Simulation summary

- Sr₂SnS₃F₂ (Pnma), at the r2SCAN geometry: PBE0 computed minimum vertical gap between the valence and conduction bands 3.92 eV
- RbSc(SeO₃)₂ (P6₃mc): DFT-PBEsol computed minimum vertical gap between the valence and conduction bands 4.22 eV [measured: optical gap = 4.9 eV (298 K, UV-vis diffuse reflectance)]
- rubidium gold iodide RbAuI₃ (C2/m), geometry optimized at the r²SCAN+rVV10 level: hybrid DFT (HSE06) computed minimum vertical gap between the valence and conduction bands 0.94 eV
- 1T-PtS2 (P-3m1), on the r2SCAN+rVV10 structure: DD-RSH-CAM with spin-orbit coupling computed minimum vertical gap between the valence and conduction bands 1.55 eV